Crystal	Symmetry	Case	Method	Remark	Calculated Eg (direct) [eV]	observed
GaAlN2	Cm	+1% biaxial strain in the (100) plane	PBE0@PBE	-	4.816	-
MgSeO4	Cmcm	-	HSE06@PBE	-	5.157	-
ordered Sn0.125Si0.875	P-43m, cubic	-	GW (G0W0@PBE)	-	0.693	-
rock-salt SrSe	-	-1.2% [001] uniaxial strain	DFT (PBEsol)	-	2.593	unstrained SrSe (NaCl structure, Fm-3m): smallest direct gap = 4.47 eV (2 K, at X)
ferroelectric LiNbO3	-	-	DFT-LDA	-	3.517	smallest direct gap = 3.8 eV (single crystal, optical absorption)
ordered CdSe0.5Te0.5	P3m1, trigonal	-	HSE06@PBE	-	0.815	-
GeBi3InTe7	P3m1	-	HSE06@PBE	-	0.844	-
ordered Ge2.5Si0.5N4	Pm, monoclinic	(001) biaxial strain, ε = -3.6%	DFT (PBE)	-	2.754	-
Al2PAs	R3m	-	HSE06@PBE	-	2.904	-
α-TeO2	P41212, tetragonal	(100) biaxial strain, ε = +1.5%	DFT (PBEsol)	-	2.932	unstrained TeO2 (alpha-TeO2 (paratellurite), P41212): smallest direct gap = 3.79 eV (powder, diffuse reflectance spectroscopy)
ordered In0.125Ga0.5Al0.375Sb	R3m, rhombohedral	2 GPa	PBE+D4	doubtful: the cell may not be fully relaxed	0.153	-
AlYO3	P3m1, trigonal	-	HSE06@PBE	-	4.813	-
ordered RuGe0.25Si0.75	R3, rhombohedral	(0001) biaxial strain, ε = +3%	DFT (PBEsol)	doubtful: the gap is so narrow that the bands may be crossed or inverted	0.230	-
ordered W0.75Mo0.25O3	P4/mmm, tetragonal	-	DFT (PBE)	-	0.163	-
ordered Cd0.2Zn0.8S0.8Te0.1Se0.1	Pm, monoclinic	+1.5% strain along the [100] axis, no transverse cell relaxation	HSE06@PBE	-	1.478	-
BiSi2NbO8	I-4m2, tetragonal	+2.25% [001] uniaxial strain	HSE06 hybrid DFT	-	1.929	-